Simulation summary

Task: estimate the DFT (PBE) result for zinc-blende ZnSe (F-43m).
Answer: volume 23.8 Å³/atom
Measurements on ZnSe (F-43m) find a volume of 22.76 Å³/atom (diffraction).

Task: estimate the DFT (PBEsol) result for TiNbN2 (P4/mmm) (on the lattice of HfNbN2).
Answer: mean distance to the closest neighbouring atom 2.218 Å and average Ti-site bond length (6 nearest neighbors) 2.219 Å

Q: What does DFT (PBEsol) give for K2BaMgP2O8 (P-3m1) (-1.5% biaxial strain in the (0001) plane)?
A: The theoretical smallest direct gap is 5.667 eV.

Q: What does DFT (PBEsol) give for PbHg2SeTe2 (Imm2)?
A: The theoretical bandgap energy is 0.31 eV.

Task: estimate the PET-MAD-S 1.6 (machine-learned potential) result for In4GaYN6 (Cm) (remark: without LO-TO splitting).
Answer: highest phonon wavenumber at q = 0 (without LO–TO splitting) 618 cm⁻¹

Q: What does SCAN give for YSc3AlN5 (Cm) (+1% biaxial strain in the (010) plane)?
A: The volume is 11.7 Å³/atom.

Task: estimate the DFT (PBEsol) result for Li4AgInSi2 (R-3m).
Answer: near-Fermi-level density of states (DOS, window half-width ≈ 0.2 eV) 0.318 states/eV per atom

Q: What does rev-vdW-DF2 give for GeSc2Te4 (R-3m)?
A: The volume is 30.0 Å³/atom.

Q: What does WC give for Cs2ClBr (Fm-3m)?
A: The harmonic average of the effective mass of holes over crystal directions is 1.143 m_e.

Task: estimate the DFT (PBE) result for PZT 50/50 (I4mm).
Answer: arithmetic mean of the Voigt and Reuss shear moduli 22.97 GPa, Young's modulus (Voigt–Reuss–Hill average) 59.18 GPa, elastic constant C11 207.3 GPa, elastic constant C12 54.04 GPa and elastic constant C13 56.95 GPa
As measured, PbZr0.5Ti0.5O3 (alloy) has a shear modulus of 30 GPa (ceramic, sample possibly porous).

Q: What does DFT (PBEsol) give for LaLuGa2S6 (P4/mmm)?
A: The E_f is -0.92 eV per atom.

Q: What does DFT (PBE) give for Zr3Nb3C4 (P-3m1) (at 5 GPa)?
A: The theoretical bandgap energy is 0.00 eV.

Task: estimate the PBE+D3(BJ) result for HfTiI8 (P2) (+1% uniaxial strain along [100], other dimensions held) (remark: doubtful).
Answer: effective mass of electrons 2.20 m_e

Q: What does PW91 give for InBP2 (P-4m2)?
A: The theoretical smallest direct gap is 0.496 eV.

Task: estimate the GFN1-xTB (tight binding) result for wurtzite SiGe.
Answer: arithmetic mean of the Voigt and Reuss shear moduli 37.78 GPa, Young's modulus (Voigt–Reuss–Hill average) 97.17 GPa, energy relative to the P-3m1 phase 5.68 meV/atom, isotropic Poisson ratio (VRH) 0.286 and theoretical Vickers hardness (H_v, empirical model) 5.705 GPa

Task: estimate the SCAN result for Pb2SSe (R-3m) (remark: doubtful: it includes the strain energy of another functional's geometry).
Answer: E_f -0.59 eV per atom

Q: What does DFT (PBEsol) give for MnMg4S5 (P3m1) (remark: doubtful: it includes the strain energy of another functional's geometry)?
A: The E_f is -1.21 eV per atom.

Task: estimate the DFT (PBE) result for CoNiCu (Imm2) (-1.5% biaxial strain in the (100) plane).
Answer: near-Fermi-level density of states (DOS, window half-width ≈ 0.2 eV) 1.138 states/eV per atom, Fermi velocity averaged over the Fermi surface 2.398 10⁵ m/s, spin polarization around the Fermi energy -73.09 % and largest atomic spin magnetic moment 1.651 μ_B

Q: What does PET-OMat-S+D3(BJ) (machine-learned potential) give for PbTiCl6 (R3)?
A: The volume is 27.6 Å³/atom.

Task: estimate the DFT (PBE) result for Mg2SiGeO6 (R3).
Answer: volume 9.4 Å³/atom

Q: What does Stillinger-Weber (force field) give for Cd2HgS3 (Imm2) (-2.25% biaxial strain in the (001) plane)?
A: The lowest optical phonon frequency at Γ (imaginary shown as negative) is 85.56 cm⁻¹.

Task: estimate the DFT (PBEsol) result for Mo3CrN4 (P-3m1).
Answer: volume 9.3 Å³/atom

Q: What does DFT (PBE) give for AlHg (P-6m2)?
A: The near-Fermi-level density of states (DOS, window half-width ≈ 0.2 eV) is 0.414 states/eV per atom and the Fermi velocity averaged over the Fermi surface is 12.85 10⁵ m/s.

Task: estimate the WC result for CsCl-type PdMn (remark: not the ground state).
Answer: theoretical bandgap energy 0.00 eV
In the lab, PdMn (P4/mmm) shows a band gap of 0 eV (metallic, no gap).

Task: estimate the DFT (PBE) result for In2GaAlO6 (R3) (+3% uniaxial strain along [0001], other dimensions held) (remark: doubtful).
Answer: harmonic average of the effective mass of holes over crystal directions 1.640 m_e

Q: What does DFT (LDA) give for NbVP2 (Imm2) (-1.5% biaxial strain in the (001) plane) (remark: doubtful)?
A: The near-Fermi-level density of states (DOS, window half-width ≈ 0.2 eV) is 0.266 states/eV per atom.

Task: estimate the DFT (PBEsol) result for Sc2GaAlSe6 (R3) (remark: doubtful).
Answer: static ε_r 26.8

Task: estimate the PET-OMat-S (machine-learned potential) result for BaSrW2O6 (Fm-3m).
Answer: polycrystalline P-wave velocity 5.349 km/s, transverse sound velocity v_t of the polycrystalline aggregate 2.719 km/s and Debye temperature from elastic constants 374.3 K

Task: estimate the DFT (PBEsol) result for Sr2MnS4 (I4/mmm) (+3.6% biaxial strain in the (001) plane, other dimensions held).
Answer: near-Fermi-level density of states (DOS, window half-width ≈ 0.2 eV) 0.527 states/eV per atom, spin polarization around the Fermi energy 22.71 %, largest atomic spin magnetic moment 3.149 μ_B and mean in-plane stress σ_∥ (positive = tensile) 3.853 GPa

Q: What does DFT (r2SCAN) give for CsCu3S2 (P-3m1)?
A: The effective mass of electrons is 0.45 m_e.

Task: estimate the DFT (LDA) result for GaBAs2 (R3m) (remark: without LO-TO splitting).
Answer: highest phonon wavenumber at q = 0 (without LO–TO splitting) 651 cm⁻¹

Q: What does DFT (PBE) give for CaGa4O7 (C2/c) (-2% biaxial strain in the (001) plane)?
A: The maximum first-shell bond length around calcium is 2.356 Å and the strain along the (001) plane normal is 1.534 %.